Computed values

We ran optB88-vdW on tetragonal Pd4Co4Si3Ge in I4mm, #107 (fixed Pd4Pt4Si3Ge cell) and found that its net spin moment is 0.0 μB/atom.

When Rh7Ni2 in P-31m is calculated with DFT-LDA, the computed Eg is 0.0 eV.

We ran MACE-MPA-0 (machine-learned potential) on tetragonal silver mercury gallium telluride (AgHg2GaTe4) in I-4, #82 and found that its frequency of the lowest Γ-point optical mode (negative values denote imaginary frequencies) is 28.38 1/cm.

We ran HSE06+D3(BJ) on monoclinic C2H12F6N2Si in C2/c, #15 and found that its computed minimum direct energy gap is 9.100 eV.

We ran HSE06+D3 on triclinic C30H36Br2N2O4 in P-1, #2 (remark: doubtful) and found that its directionally averaged hole effective mass (harmonic mean) is 2.950 m0.

We ran r2SCAN meta-GGA on BeZn5Te6 in P3m1 and found that its lattice constant a is 4.259 Å, its unit cell dimension c is 21.09 Å, its mass density is 5.519 g/cm3 and its average nearest-neighbour interatomic distance is 2.597 Å.

When 1T-phase WSe2 is calculated with vdW-DF-C09, the heat of formation is -0.3 eV/atom. In the lab, WSe2 (P63/mmc) shows a formation enthalpy of -185.3 kJ/mol (298 K).

We ran r2SCAN meta-GGA on trigonal aluminum silver molybdenum oxide (AlAgMo2O8) in P-3m1, #164 and found that its V/N is 14 Å^3/atom.

When Cs3NaTe4 in Immm (+0.8% uniaxial strain along [001]) is calculated with SCAN+rVV10, the computed minimum direct energy gap is 0.974 eV.

When tetragonal Ca-Pb-Al compound Ca5Pb4Al in P4/mmm, #123 (at a pressure of 2 GPa) is calculated with PET-MAD-S 1.6 (machine-learned potential) (remark: doubtful: it relaxed to a cell whose proportions differ from the given one's by over 8%), the V/N is 27 Å^3/atom.

When CuPdAu2In in P3m1 is calculated with DFT-LDA, the N(E) within ~0.4 eV of EF is 0.355 states/eV per atom.

We ran MS-B86bl on tetragonal magnesium manganese selenide (MgMnSe2) in P4/mmm, #123 (remark: not the ground state) and found that its maximum site-projected spin moment is 4.502 μB.

We ran r2SCAN meta-GGA on Y2MnZn4Ga3 in P-4m2 and found that its N(E) within ~0.2 eV of EF is 0.340 states/eV per atom, its electron spin polarization in an energy window around EF is -1.56 %, its GH is 49.72 GPa, its E_VRH is 125.0 GPa, its C11 is 145.3 GPa and its C12 is 46.64 GPa.

We ran r2SCAN meta-GGA on In3S in Imm2 and found that its V/N is 27 Å^3/atom.

We ran r2SCAN meta-GGA on monoclinic Au-Ag-In compound Au2Ag2In in C2/c, #15 and found that its heat of formation is -0.1 eV/atom.

We ran r2SCAN meta-GGA on high-temperature BaSiO3 (under biaxial strain of -1.2% in the (001) plane) and found that its lattice constant a is 4.532 Å, its lattice constant b is 5.550 Å, its unit cell dimension c is 12.61 Å, its mass density is 4.468 g/cm3, its average nearest-neighbour interatomic distance is 1.820 Å and its shortest Ba nearest-neighbour distance is 2.633 Å. In experiments on BaSiO3 (P212121), a = 4.585, b = 5.619, c = 12.45 Å (powder XRD, on the paper's own axes). In experiments on unstrained BaSiO3 (P212121), the density is 4.4 g/cm³ (given as specific gravity).

When trigonal V-Co compound V2Co in P-3m1, #164 is calculated with PET-OMat-S (machine-learned potential) (remark: without LO-TO splitting), the ω_max(Γ) is 280 1/cm.

We ran PET-MAD-S 1.6 (machine-learned potential) on tetragonal silver indium aluminum selenide (Ag3InAl2Se6) in I-4, #82 and found that its heat of formation is -0.7 eV/atom.

When trigonal Sc2H2FBr3 in P3m1, #156 ([11-20]–[0001] shear strain: +4.5%) is calculated with r2SCAN+D3(BJ), the E_strained − E_unstrained is 0.782 meV atom⁻¹ and the tangential stress is 0.315 GPa.

When tetragonal Ca6SnSiO2 in P4/mmm, #123 is calculated with DFT (PBEsol), the C44 is 53.04 GPa, the ν (Hill average) is 0.177, the polycrystalline longitudinal elastic wave velocity vl is 6.296 km s⁻¹, the transverse elastic wave velocity in the polycrystal is 3.943 km s⁻¹ and the Debye temperature (elastic) is 468.2 K.

We ran DFT (PBEsol) on tetragonal palladium copper antimonide (Pd5Cu2Sb) in I4/mmm, #139 and found that its computed Eg is 0.0 eV.

When orthorhombic Zn2Cd2S2SeTe in Aem2, #39 is calculated with DFT-LDA (remark: doubtful: it includes the strain energy of another functional's geometry), the energy per atom referenced to the C2 atomic arrangement is 7.760 meV atom⁻¹.

When tetragonal Mn-Fe-Pt-Ni compound Mn4FePtNi4 in P4mm, #99 is calculated with HISS, the N(E) within ~0.2 eV of EF is 0.195 states/eV per atom, the electron spin polarization in an energy window around EF is 14.57 % and the maximum site-projected spin moment is 4.179 μB.

We ran WC on tetragonal Pt-Pd-Fe compound PtPd3Fe4 in I4/mmm, #139 (FM spin arrangement) and found that its N(E) within ~0.4 eV of EF is 0.708 states/eV per atom, its electron spin polarization in an energy window around EF is -52.41 % and its maximum site-projected spin moment is 2.933 μB.